Computed values

Nb1 S2 (#166)
functional: r2SCAN+D3(BJ)
lattice constant a: 3.370 Å
lattice constant c: 18.13 Å
density: 4.387 g/cm³
mean distance to the nearest neighbour: 2.473 Å
shortest distance from S to its first shell of neighbours: 2.473 Å
longest distance from S to its first shell of neighbours: 2.473 Å
measured: Nb1 S2 (phase not stated): density = 4.4 g/cm³

O3 Pb1 Zn1 (#155)
functional: DFT (LDA)
density of states within about 0.2 eV of the Fermi level: 0.271 states/eV per atom
shear modulus (Hill average): 50.39 GPa
Young's modulus (Hill average): 136.8 GPa
elastic constant C11: 264.5 GPa
elastic constant C12: 152.9 GPa
elastic constant C13: 112.4 GPa

Pt2Ni3Al5 (C2/m), +1.5% biaxial strain in the (001) plane
functional: DFT-PBEsol
volume: 13 Å³ per atom

Mo1 O6 W1 (#123), external pressure of 7.5 GPa
functional: DFT-r2SCAN
change in volume: -2.861 %

Cr1 Hf1 Pt6 (#123)
functional: DFT (LDA)
remark: doubtful: it includes the strain energy of another functional's geometry
formation energy: -0.7 eV per atom

AgGaS2 (P3m1)
functional: DFT-r2SCAN
remark: doubtful: the cells may differ in a second way, such as a distortion that only some of them made, so their differences needn't come from the stated change
mean electron effective mass: 0.33 electron masses

Cd1 S1 Se1 Zn1 (#186)
functional: DFT-HSE06
volume: 24 Å³ per atom

Cu2 Pb1 S4 Zn1 (#40)
functional: MACE-MPA-0 (machine-learned potential)
bulk modulus: 58 GPa

Sb4Te3 (R-3m)
functional: DFT-PBEsol
shear modulus (Hill average): 25.48 GPa
Young's modulus (Hill average): 64.13 GPa
elastic constant C11: 82.11 GPa
elastic constant C12: 27.26 GPa
elastic constant C13: 31.97 GPa
elastic constant C33: 56.15 GPa

TiMo4In (F-43m), on the lattice of TiFe4In
functional: DFT-r2SCAN
density of states within about 0.2 eV of the Fermi level: 0.676 states/eV per atom
shear modulus (Hill average): 128.9 GPa
Young's modulus (Hill average): 351.6 GPa
elastic constant C11: 568.3 GPa
elastic constant C12: 359.7 GPa
elastic constant C44: 148.6 GPa

Co2 Ni1 Pd1 Pt4 (#38)
functional: DFT-r2SCAN
formation energy: -0.1 eV per atom

Fe1 Ga2 Ir1 La1 (#119)
functional: DFT-PBEsol
volume: 18 Å³ per atom

V3Ir3Ge2Si (P-62m)
functional: PET-OMat-S (machine-learned potential)
lowest optical phonon at the zone centre (negative if imaginary): 61.34 cm⁻¹

Mg2 Pb3 S3 Se2 (#44), external pressure of 8 GPa
functional: DFT-PBEsol
remark: doubtful: the gap is so narrow that the bands may be inverted
hole mass (harmonic mean over directions): 0.202 m_e

C2HgN2Se2 (P21/c), -1% uniaxial strain along [010]
functional: HSE06+D3
lattice constant a: 6.110 Å
lattice constant b: 4.275 Å
lattice constant c: 12.08 Å
density: 4.326 g/cm³
mean distance to the nearest neighbour: 1.540 Å
shortest distance from Se to its first shell of neighbours: 1.821 Å

Al1 Ta5 (#12), external pressure of 9 GPa
functional: HISS
volume: 17 Å³ per atom

C5H12Cl2N4OZn (#2)
functional: DFT (LDA)
volume: 9 Å³ per atom
measured: volume = 11.14 Å³/atom (100 K, diffraction)

Nb2V3Mo2 (R-3m)
functional: HSE12s
remark: doubtful: this method may have relaxed the cell to another structure than the given one
density of states within about 0.2 eV of the Fermi level: 0.890 states/eV per atom

Bi5 In1 Sr2 (#65)
functional: SOGGA11
computed band gap: 0.0 eV

Cd1 Mg2 Se1 Te4 Zn2 (#8)
functional: DFT-HSE06
computed band gap: 1.7 eV

β-TaNO (P21/c), at 5 GPa
functional: DD-PBE0
computed band gap: 2.9 eV
measured: TaNO (P21/c) at ambient pressure: band gap = 2.5 eV

CuZrN2 (P3m1)
functional: DFT-HSE06
density of states within about 0.2 eV of the Fermi level: 0.652 states/eV per atom
mean Fermi velocity: 3.110 10⁵ m/s
shear modulus (Hill average): 42.87 GPa
Young's modulus (Hill average): 119.4 GPa
elastic constant C11: 269.2 GPa
elastic constant C12: 212.4 GPa

La8 P2 S1 Se1 Te4 (#12)
functional: PET-OMat-S (machine-learned potential)
lowest optical phonon at the zone centre (negative if imaginary): 60.67 cm⁻¹

Sn3Pb5O8 (I4mm)
functional: TASK
hole mass (harmonic mean over directions): 1.358 m_e